DFT results

| crystal | symmetry | system | theory | remark | result | lab value |
|---|---|---|---|---|---|---|
| indium metal (In) | R$\bar{3}$m | - | BEEF-vdW | - | density of states within about 0.2 eV of the Fermi level 0.518 states/eV per atom; Drude plasma energy (mean over directions) 9.751 eV; Drude plasma energy (in the basal plane) 9.480 eV; Drude plasma energy (along c) 10.27 eV; resistivity times mean free path, ρλ (mean over directions) 7.523 10⁻¹⁶ Ω m²; resistivity times mean free path, ρλ (in the basal plane) 7.905 10⁻¹⁶ Ω m² | In (I4/mmm): plasma energy = 10.9 eV (unrestricted Drude plus two-Lorentz fit) |
| PbAg$_2$SrS$_4$ | I$\bar{4}$2m | - | TM | - | density of states within about 0.2 eV of the Fermi level 0.565 states/eV per atom | - |
| Au$_3$Sc$_2$Ca | P4/mmm | - | r²SCAN | - | density of states within about 0.2 eV of the Fermi level 0.626 states/eV per atom | - |
| Au$_2$HfSr | P4/mmm | - | r²SCAN+rVV10 | - | density of states within about 0.2 eV of the Fermi level 0.648 states/eV per atom | - |
| Pt$_4$Ti$_3$ | I4/mmm | +1.6% [100] uniaxial strain, lateral dimensions fixed | r²SCAN | - | density of states within about 0.2 eV of the Fermi level 0.697 states/eV per atom; energy relative to the unstrained cell 2.791 meV/atom; uniaxial stress, positive in tension 3.578 GPa | - |
| L12 Ni$_3$Cr | - | under uniaxial strain of -1% in the [001] direction | AM05+SOC | - | density of states within about 0.2 eV of the Fermi level 1.196 states/eV per atom; largest spin moment on one atom 2.121 μB; largest orbital moment on one atom, in size 0.012 μB | - |
| Al$_2$GaAgIr$_2$Ti$_3$ | Amm2 | - | LDA | - | density of states within about 0.2 eV of the Fermi level 0.506 states/eV per atom | - |
| Ta2NbSi | Ama2 | +1% biaxial strain in the (010) plane | r²SCAN | - | density of states within about 0.2 eV of the Fermi level 0.983 states/eV per atom; energy relative to the unstrained cell 2.662 meV/atom; mean in-plane stress, positive in tension 2.904 GPa | - |
| PtRh2 | P-3m1 | - | HSE06 | - | density of states within about 0.2 eV of the Fermi level 1.076 states/eV per atom; mean Fermi velocity 5.132 10⁵ m/s | - |
| W3Ti | Ama2 | - | rMS-RPBEl | doubtful | density of states within about 0.2 eV of the Fermi level 0.899 states/eV per atom | - |
| W5Mo3 | Im-3m | on the lattice of Ta5Mo3 | r²SCAN+rVV10 | - | density of states within about 0.2 eV of the Fermi level 0.459 states/eV per atom | - |
| TaN | P-62m | at 8 GPa | r²SCAN+SOC | - | density of states within about 0.2 eV of the Fermi level 0.084 states/eV per atom | - |
| CaRhCu4 | F-43m | - | HISS+SOC | - | density of states within about 0.2 eV of the Fermi level 0.271 states/eV per atom | - |
| Cr3Si-type RhNb$_3$ | - | under uniaxial strain of -1% in the [110] direction | r²SCAN+SOC | - | density of states within about 0.2 eV of the Fermi level 0.662 states/eV per atom; energy relative to the unstrained cell 1.203 meV/atom; uniaxial stress, positive in tension -2.199 GPa | - |
| SnZnPb$_2$Te$_4$ | R$\bar{3}$m | at the lattice parameters of Pb$_2$CdSnTe$_4$ | SCAN | - | density of states within about 0.2 eV of the Fermi level 0.039 states/eV per atom | - |
| IrRu$_5$CrTi | Amm2 | under 16 GPa pressure | AM05 | - | density of states within about 0.2 eV of the Fermi level 0.964 states/eV per atom | - |